Simulation summary

Q: What does PET-OMat-S (machine-learned potential) give for Ti2TaAlRu4 (P4/mmm, No. 123)?
A: The shear modulus (Hill average) is 111.2 GPa, the Young's modulus (Hill average) is 283.7 GPa, the elastic constant C11 is 360.3 GPa, the elastic constant C12 is 152.4 GPa, the elastic constant C13 is 122.3 GPa and the elastic constant C33 is 386.3 GPa.

Q: What does PET-OMat-S (machine-learned potential) give for cubic perovskite SrHfO3?
A: The shear modulus (Hill average) is 97.83 GPa, the Young's modulus (Hill average) is 244.3 GPa, the elastic constant C11 is 335.9 GPa, the elastic constant C12 is 75.23 GPa, the elastic constant C44 is 80.62 GPa and the Poisson's ratio (Hill average) is 0.249.
Experimentally, SrHfO3 (orthorhombic perovskite, Pnma) has a shear modulus of 87.9 GPa (ceramic, 298 K, 91% dense, ultrasonic pulse-echo). Experimentally, SrHfO3 (perovskite, Pnma) has a Young's modulus of 194 GPa.

Q: What does PET-OMat-S (machine-learned potential) give for W5Ta (Cmmm, No. 65)?
A: The shear modulus (Hill average) is 119.5 GPa, the Young's modulus (Hill average) is 313.1 GPa, the Poisson's ratio (Hill average) is 0.311, the longitudinal speed of sound in a polycrystal is 4.847 km/s, the transverse speed of sound in a polycrystal is 2.541 km/s and the elastic Debye temperature is 332.7 K.

Task: estimate the PET-OMAD-S (machine-learned potential) result for B1 LaP.
Answer: shear modulus (Hill average) 20.44 GPa, Young's modulus (Hill average) 55.73 GPa, elastic constant C11 152.5 GPa, elastic constant C12 25.52 GPa and elastic constant C44 7.21 GPa

Q: What does LDA give for BaSrNb2O6 (P4/mmm)?
A: The shear modulus (Hill average) is 104.1 GPa, the Young's modulus (Hill average) is 267.3 GPa, the elastic constant C11 is 418.1 GPa, the elastic constant C12 is 100.2 GPa, the elastic constant C13 is 101.5 GPa and the elastic constant C33 is 416.2 GPa.

Q: What does PET-OMat-S (machine-learned potential) give for Li2Zn (P6/mmm, No. 191)?
A: The shear modulus (Hill average) is 17.20 GPa, the Young's modulus (Hill average) is 42.85 GPa, the elastic constant C11 is 52.16 GPa, the elastic constant C12 is 17.57 GPa, the elastic constant C13 is 8.39 GPa and the elastic constant C33 is 82.23 GPa.

Q: What does PET-OMat-S+D3(BJ) (machine-learned potential) give for Mg3Sb2 (P-3m1)?
A: The shear modulus (Hill average) is 19.27 GPa, the Young's modulus (Hill average) is 51.04 GPa, the elastic constant C11 is 76.91 GPa, the elastic constant C12 is 43.67 GPa, the elastic constant C13 is 29.91 GPa and the elastic constant C33 is 77.12 GPa.
When it is measured, the shear modulus is 15.7 GPa (resonant ultrasound spectroscopy) and the Young's modulus is 41 GPa (approximate value).

Task: estimate the EAM (force field) result for Ti3CuAl2 (P2/m, No. 10).
Answer: shear modulus (Hill average) 32.32 GPa and Young's modulus (Hill average) 87.49 GPa

Q: What does PET-OMat-S (machine-learned potential) give for VNbC (P2/m, No. 10)?
A: The shear modulus (Hill average) is 94.51 GPa and the Young's modulus (Hill average) is 245.8 GPa.

Task: estimate the MACE-MPA-0 (machine-learned potential) result for PbAl2ZrO6 (P4/mmm, No. 123).
Answer: shear modulus (Hill average) 111.2 GPa, Young's modulus (Hill average) 274.1 GPa, elastic constant C11 297.2 GPa, elastic constant C12 133.1 GPa, elastic constant C13 103.2 GPa and elastic constant C33 270.8 GPa

Q: What does LDA give for diamond (C)?
A: The shear modulus (Hill average) is 550.6 GPa, the Young's modulus (Hill average) is 1183 GPa, the elastic constant C11 is 1109 GPa, the elastic constant C12 is 140.7 GPa and the elastic constant C44 is 600.0 GPa.
Experimentally, it has a shear modulus of 511.1 GPa (diamond, single crystal, unrelaxed, resolved on {111}<110> slip system, from measured elastic constants), a Young's modulus of 1180 GPa (diamond, polycrystal, CVD diamond), a C11 of 1076.4 GPa (cubic, 298 K), a C12 of 124 GPa (cubic, single crystal) and a C44 of 578 GPa (diamond, single crystal, 298 K, adiabatic).

Task: estimate the PET-OMat-S (machine-learned potential) result for NiGa2Se4 (I-42m, No. 121).
Answer: shear modulus (Hill average) 14.77 GPa, Young's modulus (Hill average) 38.32 GPa, elastic constant C11 46.04 GPa, elastic constant C12 28.18 GPa, elastic constant C13 22.88 GPa and elastic constant C33 43.73 GPa

Q: What does MACE-MPA-0 (machine-learned potential) give for rock-salt TaC?
A: The shear modulus (Hill average) is 213.8 GPa, the Young's modulus (Hill average) is 541.2 GPa, the elastic constant C11 is 746.0 GPa, the elastic constant C12 is 204.4 GPa, the elastic constant C44 is 182.5 GPa and the Poisson's ratio (Hill average) is 0.266.
In the lab, it shows a shear modulus of 216 GPa (room-temperature experiment of Brown et al. 1966), a Young's modulus of 560 GPa, a C11 of 550 GPa (B1, single crystal, neutron data), a C12 of 150 GPa (B1, single crystal, neutron data), a C44 of 190 GPa (B1, single crystal, neutron data) and a Poisson's ratio of 0.25.

Task: estimate the SevenNet-l3i5 (machine-learned potential) result for AgCu5Al2 (Amm2, No. 38).
Answer: shear modulus (Hill average) 27.74 GPa and Young's modulus (Hill average) 77.28 GPa

Q: What does MACE-MPA-0 (machine-learned potential) give for Mn6IrNi (P-6m2)?
A: The shear modulus (Hill average) is 101.8 GPa, the Young's modulus (Hill average) is 249.6 GPa, the elastic constant C11 is 337.5 GPa, the elastic constant C12 is 96.99 GPa, the elastic constant C13 is 44.38 GPa and the elastic constant C33 is 324.8 GPa.

Q: What does PBEsol give for YGaAlN3 (P3m1, No. 156) (remark: doubtful: the cell is unstable against strain in DFT)?
A: The shear modulus (Hill average) is 84.04 GPa, the Young's modulus (Hill average) is 221.7 GPa, the elastic constant C11 is 366.9 GPa, the elastic constant C12 is 140.9 GPa, the elastic constant C13 is 95.30 GPa and the elastic constant C33 is 439.0 GPa.

Q: What does PET-MAD-S 1.6 (machine-learned potential) give for HgZnSeTe (R3m, No. 160)?
A: The shear modulus (Hill average) is 18.96 GPa, the Young's modulus (Hill average) is 50.10 GPa, the elastic constant C11 is 75.58 GPa, the elastic constant C12 is 32.87 GPa, the elastic constant C13 is 29.04 GPa and the elastic constant C33 is 88.43 GPa.

Q: What does r2SCAN+D4 give for Sr (Fm-3m, No. 225)?
A: The shear modulus (Hill average) is 5.90 GPa, the Young's modulus (Hill average) is 15.38 GPa, the elastic constant C11 is 16.13 GPa, the elastic constant C12 is 11.58 GPa, the elastic constant C44 is 10.92 GPa and the Poisson's ratio (Hill average) is 0.304.
Measurements on it find a shear modulus of 6.08 GPa (fcc, 298 K, annealed), a Young's modulus of 16 GPa (fcc), a C11 of 14.7 GPa (single crystal, 298 K), a C12 of 12.04 GPa (from measured phonon spectra), a C44 of 9.9 GPa (from measured phonon spectra) and a Poisson's ratio of 0.28 (fcc, polycrystal, derived from measured elastic moduli).

Task: estimate the PBEsol result for cubic Mg2Ge.
Answer: shear modulus (Hill average) 42.65 GPa, Young's modulus (Hill average) 100.9 GPa, elastic constant C11 111.6 GPa, elastic constant C12 23.77 GPa, elastic constant C44 41.83 GPa and Poisson's ratio (Hill average) 0.183
Experimentally, Mg2Ge (Fm-3m) has a shear modulus of 46.8 GPa (Voigt average from measured stiffnesses), a C11 of 118 GPa (single crystal, 298 K, adiabatic), a C12 of 23 GPa (single crystal, 298 K, adiabatic) and a C44 of 47 GPa (single crystal, 298 K, adiabatic).

Q: What does PET-MAD-S 1.6 (machine-learned potential) give for Zn5S3Te2 (R3m, No. 160)?
A: The shear modulus (Hill average) is 29.74 GPa, the Young's modulus (Hill average) is 76.63 GPa, the elastic constant C11 is 105.0 GPa, the elastic constant C12 is 38.90 GPa, the elastic constant C13 is 34.74 GPa and the elastic constant C33 is 116.4 GPa.

Q: What does GFN1-xTB (tight binding) give for SiSn (P-3m1, No. 164)?
A: The shear modulus (Hill average) is 15.77 GPa, the Young's modulus (Hill average) is 43.24 GPa, the elastic constant C11 is 73.52 GPa, the elastic constant C12 is 40.71 GPa, the elastic constant C13 is 41.90 GPa and the elastic constant C33 is 118.7 GPa.

Q: What does PBEsol give for Cu2InGaO4 (P2/m)?
A: The shear modulus (Hill average) is 47.19 GPa, the Young's modulus (Hill average) is 128.0 GPa, the Poisson's ratio (Hill average) is 0.356, the longitudinal speed of sound in a polycrystal is 5.766 km/s and the transverse speed of sound in a polycrystal is 2.726 km/s.

Q: What does PET-OMat-S (machine-learned potential) give for AgCuAl2 (R3m, No. 160)?
A: The shear modulus (Hill average) is 44.65 GPa, the Young's modulus (Hill average) is 116.8 GPa, the elastic constant C11 is 148.1 GPa, the elastic constant C12 is 78.90 GPa, the elastic constant C13 is 65.35 GPa and the elastic constant C33 is 202.1 GPa.

Q: What does LDA give for wurtzite AlAs (P63mc) (on the lattice of GaAs)?
A: The shear modulus (Hill average) is 41.61 GPa, the Young's modulus (Hill average) is 105.6 GPa, the elastic constant C11 is 137.7 GPa, the elastic constant C12 is 52.06 GPa and the elastic constant C13 is 37.18 GPa.
Measurements on unstrained AlAs (F-43m) find a shear modulus of 44 GPa and a Young's modulus of 116 GPa.